Calculated properties

formula  symmetry  system  theory  remark  result  measured
MnPdAl$_2$ intermetallic  P4/mmm  -  LAK  -  density of states within about 0.4 eV of the Fermi level 0.370 states/eV per atom; spin polarisation near the Fermi level -8.21 %; largest spin moment on one atom 3.452 μB  -
MgGa2Se4  P-42m  -  SCAN  -  mean electron mass 0.17 m_e  -
Sc$_2$SeSF$_2$  Pmm2  (3,3) superlattice  DFT (r2SCAN)  -  volume 14.5 Å³/atom  -
MoWIrPt5  Cm  2 + 2 superlattice  PET-OMat-S (machine-learned potential)  -  energy of formation -0.22 eV/atom  -
Mg$_2$Zn$_2$S$_2$SeTe  Pm  (2,2) superlattice  hybrid DFT (HSE06)  -  mean distance from Zn to its 4 nearest neighbours 2.473 Å; mean distance from Mg to its 4 nearest neighbours 2.558 Å  -
NbVCrAl  Ama2  -  SevenNet-0 (machine-learned potential)  -  volume 14.7 Å³/atom  -
Sb$_2$SSe$_2$  -  2D slab, 2L, parallel orientation, Se eclipsing Se  HSE06+D3  -  ionization energy 5.61 eV  -
Ba2Sr2Hg3Ga  Pmm2  1 + 1 superlattice  hybrid DFT (HSE06)  -  energy of formation -0.46 eV/atom  -
Ti$_3$Ag$_3$Pt$_2$ intermetallic  R-3m  (1,1) superlattice  PET-MAD-S 1.6 (machine-learned potential)  -  energy of formation -0.25 eV/atom  -
LaAuO$_3$ (lanthanum gold oxide)  Ama2  -  hybrid DFT (HSE06)  -  onset of strong absorption (10 per μm) 3.950 eV; reflectance at 589 nm 15.56 %; refractive index at 589 nm 2.303; extinction coefficient at 589 nm 0.000; refractive index at 193 nm 2.153; extinction coefficient at 193 nm 1.295  -
RbAuC$_2$ (rubidium gold carbide)  P4/mmm  -  DFT (r2SCAN)  -  volume 26.2 Å³/atom  -
HfV3  P4/nmm  -  DFT (LDA)  -  density of states within about 0.4 eV of the Fermi level 1.563 states/eV per atom  -
MnZnMo$_2$O$_8$ (manganese zinc molybdenum oxide)  P-1  (2,2) superlattice  DFT-PBEsol  -  net moment 0.42 μB/atom  -
BaSrNi2Zn2Si2Ge2  P2  2 + 2 superlattice  DFT-PBEsol  -  energy of formation -0.42 eV/atom  -
Sn$_4$S$_4$Se$_3$Te  P3m1  -  r²SCAN+D3(BJ)  -  lattice constant a 3.768 Å; lattice constant c 24.72 Å; density 5.287 g/cm³; mean distance to the nearest neighbour 2.659 Å; mean distance from Sn to its 6 nearest neighbours 2.674 Å  -
LaV$_2$Si$_2$C  P4/mmm  -  MACE-MPA-0 (machine-learned potential)  -  volume 15.6 Å³/atom  -
GeScBiS2Te2  Imm2  1 + 1 superlattice  DFT (r2SCAN)  -  density 5.394 g/cm³; mean distance to the nearest neighbour 2.588 Å; lattice constant a 5.597 Å; lattice constant b 6.021 Å; lattice constant c 11.80 Å; mean distance from Sc to its 6 nearest neighbours 2.857 Å  -
SrCaPd$_2$Ga intermetallic  C2  (1,1) superlattice  PET-OMat-S (machine-learned potential)  -  volume 23.5 Å³/atom  -
Hf$_2$Zr$_2$C (hafnium zirconium carbide)  P4/mmm  (1,1) superlattice  hybrid DFT (HSE06)  doubtful: it includes the strain energy of another functional's geometry  energy of formation -0.29 eV/atom  -
LaGaSe$_2$ (lanthanum gallium selenide)  Pmn2$_1$  -  DFT-PBEsol  -  mean electron mass 0.51 m_e  -
CoNiFe$_2$ intermetallic  Imm2  -  DFT (r2SCAN)  -  net moment 1.93 μB/atom  -
K$_2$Al$_2$SeS$_3$  Cm  -  AM05  doubtful: it includes the strain energy of another functional's geometry  energy of formation -1.07 eV/atom  -
TaWS4  R3m  2 + 2 superlattice  r²SCAN+D3(BJ)  -  density of states within about 0.4 eV of the Fermi level 0.319 states/eV per atom  -
HfPd  P4/nmm  -  LDA (VWN)  doubtful: the average over energy may be far from the value at the Fermi level itself, and can even change the other way  density of states within about 0.4 eV of the Fermi level 0.922 states/eV per atom  -
Co2Cu3Pd3  Pmmn  2 + 2 superlattice  HISS  -  net moment 0.60 μB/atom  -
SrCo$_2$Ga$_2$ intermetallic  Fddd  -  DFT (r2SCAN)  -  lattice constant a 5.731 Å; lattice constant b 10.14 Å; lattice constant c 12.51 Å; density 6.305 g/cm³; mean distance to the nearest neighbour 2.497 Å; mean distance from Sr to its 18 nearest neighbours 3.355 Å  -
La$_2$ScGaC (lanthanum scandium gallium carbide)  P4/mmm  -  DFT-PBEsol  -  density 5.638 g/cm³; mean distance to the nearest neighbour 2.607 Å; lattice constant a 5.173 Å; lattice constant c 4.452 Å; mean distance from La to its 2 nearest neighbours 2.587 Å  -
SnTe (tin telluride)  P6$_3$/mmc  -  DFT-PBEsol  -  volume 31.5 Å³/atom  SnTe (Fm-3m): volume = 31.45 Å³/atom (diffraction)
Ba2MgCu3Sb2P2  Pmm2  1 + 1 superlattice  PET-OMAD-S (machine-learned potential)  -  volume 21.3 Å³/atom  -
L10 NiFe  -  -  hybrid DFT (HSE06)  -  theoretical band gap 0.00 eV  -
La$_2$AgAuO$_4$ (lanthanum silver gold oxide)  P-1  (1,1) superlattice  PBEsol+D3(BJ)  doubtful  hole mass (harmonic mean over directions) 0.840 m_e  -
hcp Ag  P63/mmc  -  HISS  -  bulk modulus 89 GPa  Ag (phase not stated): bulk modulus = 104.6 GPa (160 K, isothermal)